Calculated properties

RuIrS4 (P21/c) | DFT-PBEsol | polycrystalline P-wave velocity 6.671 km s⁻¹ | transverse elastic wave velocity in the polycrystal 3.908 km s⁻¹ | θD from the mean sound velocity 525.7 K
Fe5Sn (C2/m) | DFT-PBEsol | polycrystalline P-wave velocity 5.560 km s⁻¹ | transverse elastic wave velocity in the polycrystal 2.919 km s⁻¹ | θD from the mean sound velocity 419.5 K
Ta (Im-3m) | EAM (force field) | polycrystalline P-wave velocity 4.121 km s⁻¹ | transverse elastic wave velocity in the polycrystal 2.022 km s⁻¹ | θD from the mean sound velocity 257.9 K [measured: longitudinal speed of sound 4100 m/s (bcc), transverse speed of sound 2.03 km/s, Debye temperature 256 K (polycrystal, calorimetric, T^3 term of normal-state heat capacity in 3 T)]
CoFeGaRh (F-43m) | SevenNet-0 (machine-learned potential) | polycrystalline P-wave velocity 5.030 km s⁻¹ | transverse elastic wave velocity in the polycrystal 1.657 km s⁻¹ | θD from the mean sound velocity 239.7 K
AuCaPtSr (F-43m) | PET-OMAD-S (machine-learned potential) | polycrystalline P-wave velocity 3.062 km s⁻¹ | transverse elastic wave velocity in the polycrystal 1.533 km s⁻¹ | θD from the mean sound velocity 179.4 K
PoSr (Fm-3m) | PBEsol+D3 | polycrystalline P-wave velocity 3.201 km s⁻¹ | transverse elastic wave velocity in the polycrystal 1.842 km s⁻¹ | θD from the mean sound velocity 181.8 K
Al2GaPbPt12 (I4/mmm) | DFT-PBEsol | polycrystalline P-wave velocity 4.366 km s⁻¹ | transverse elastic wave velocity in the polycrystal 2.132 km s⁻¹ | θD from the mean sound velocity 288.0 K
RhSbZn (F-43m) | PET-OMat-S (machine-learned potential) | polycrystalline P-wave velocity 3.944 km s⁻¹ | transverse elastic wave velocity in the polycrystal 1.317 km s⁻¹ | θD from the mean sound velocity 166.2 K
Al4GaP2Sb3 (Cm) | DFT-PBEsol | polycrystalline P-wave velocity 5.269 km s⁻¹ | transverse elastic wave velocity in the polycrystal 2.956 km s⁻¹ | θD from the mean sound velocity 334.1 K
Mn2IrPtSn2 (P-4m2) | DFT-PBEsol | polycrystalline P-wave velocity 3.880 km s⁻¹ | transverse elastic wave velocity in the polycrystal 1.661 km s⁻¹ | θD from the mean sound velocity 210.0 K
Al3AsGaSb3 (R3m) | DFT-PBEsol | polycrystalline P-wave velocity 4.710 km s⁻¹ | transverse elastic wave velocity in the polycrystal 2.656 km s⁻¹ | θD from the mean sound velocity 291.5 K
MgPt2Y (Fm-3m) | SevenNet-l3i5 (machine-learned potential) | polycrystalline P-wave velocity 3.523 km s⁻¹ | transverse elastic wave velocity in the polycrystal 0.990 km s⁻¹ | θD from the mean sound velocity 125.5 K
K4Si2AsP3 (Cm) | DFT-PBEsol | polycrystalline P-wave velocity 4.282 km s⁻¹ | transverse elastic wave velocity in the polycrystal 2.338 km s⁻¹ | θD from the mean sound velocity 258.4 K
AsCo2Fe2P3Pd4 (Fmm2) | DFT-PBEsol | polycrystalline P-wave velocity 5.616 km s⁻¹ | transverse elastic wave velocity in the polycrystal 2.618 km s⁻¹ | θD from the mean sound velocity 377.5 K
Co6Ga5Hf (Cmmm) | DFT-PBEsol | polycrystalline P-wave velocity 5.175 km s⁻¹ | transverse elastic wave velocity in the polycrystal 2.406 km s⁻¹ | θD from the mean sound velocity 351.9 K
rock-salt PbTe | DFT-PBEsol | polycrystalline P-wave velocity 3.126 km s⁻¹ | transverse elastic wave velocity in the polycrystal 1.811 km s⁻¹ | θD from the mean sound velocity 185.7 K [measured: longitudinal speed of sound 2910 m/s (300 K, ultrasonic pulse-echo), transverse speed of sound 1610 m/s (rock-salt, ultrasonic), Debye temperature 130 K (rock salt, 300 K)]